| crystal | symmetry | case | method | remark | result | observed |
|---|---|---|---|---|---|---|
| ordered NiSi0.25Ge0.75 | Pm | at 1.5 GPa | PBEsol | - | calculated band gap 0.00 eV | - |
| MoSeTe | - | 2D slab | LDA | doubtful: it includes the strain energy of another functional's geometry | energy of formation -0.36 eV/atom | - |
| Nb4SiCN2 | C2/m | +1.5% biaxial strain in the (001) plane | PBE | - | volume 13.9 Å³/atom | - |
| RhCu2Al3 | Fmm2 | at 2.5 GPa | r2SCAN | - | longest distance from Cu to its first shell of neighbours 2.668 Å; change in volume -1.879 % | - |
| CuPt-ordered Ga0.5Al0.5As | - | -1.5% uniaxial strain along [0001] | SevenNet-l3i5 (machine-learned potential) | - | volume 23.6 Å³/atom | - |
| CrNbN2 | P4/mmm | spins ferromagnetic | LDA | - | density of states within about 0.4 eV of the Fermi level 0.513 states/eV per atom; spin polarisation near the Fermi level 5.98 %; largest spin moment on one atom 2.059 μB | - |
| BaPtSi3 | I4mm | - | PET-MAD-S 1.6 (machine-learned potential) | without LO-TO splitting | top optical phonon 340 cm-1 | - |
| RuFe | Pm-3m | - | PBE | - | density 10.08 g/cm³; mean distance to the nearest neighbour 2.561 Å; lattice constant a 2.957 Å; mean distance from the Fe site to its 8 nearest neighbours 2.561 Å | - |
| corundum vanadium(III) oxide | - | +1.2% uniaxial strain along [0001] | MACE-MPA-0 (machine-learned potential) | doubtful: it relaxed to a cell whose proportions differ from the given one's by over 8% | volume 10.7 Å³/atom | unstrained V2O3 (R-3c): volume 9.91 Å³/atom (diffraction) |
| CeLaZn4 | Imm2 | +1.5% biaxial strain in the (001) plane | PBEsol | - | volume 20.6 Å³/atom | - |
| ordered Ge0.25Si0.75O2 | C2/m | - | GW (G0W0 from PBEsol) | - | calculated band gap 6.61 eV | - |
| Ac3Si | P6_3/mmc | - | PET-OMat-S (machine-learned potential) | - | volume 34.2 Å³/atom | - |
| ordered GaSe0.25S0.75 | P3m1 | +1.5% biaxial strain in the (0001) plane, other dimensions held | PBEsol+D3 | - | mean electron mass 0.16 m_e | - |
| ZnGa2Se4 | Aem2 | - | PBE+D3(BJ) | - | calculated band gap 1.25 eV | ZnGa2Se4 (phase not stated): band gap 2.2 eV (298 K, approximate value) |
| nickel(II) titanate | R3c | +1% biaxial strain in the (0001) plane | rigid-ion Morse (force field) | - | volume 10.3 Å³/atom | unstrained NiTiO3 (R-3): volume 10.11 Å³/atom (diffraction) |
| GaI3O9 | P6_3 | +3.6% biaxial strain in the (0001) plane | PBE | - | volume 16.0 Å³/atom | unstrained GaI3O9 (P63): volume 14.56 Å³/atom (290 K, diffraction) |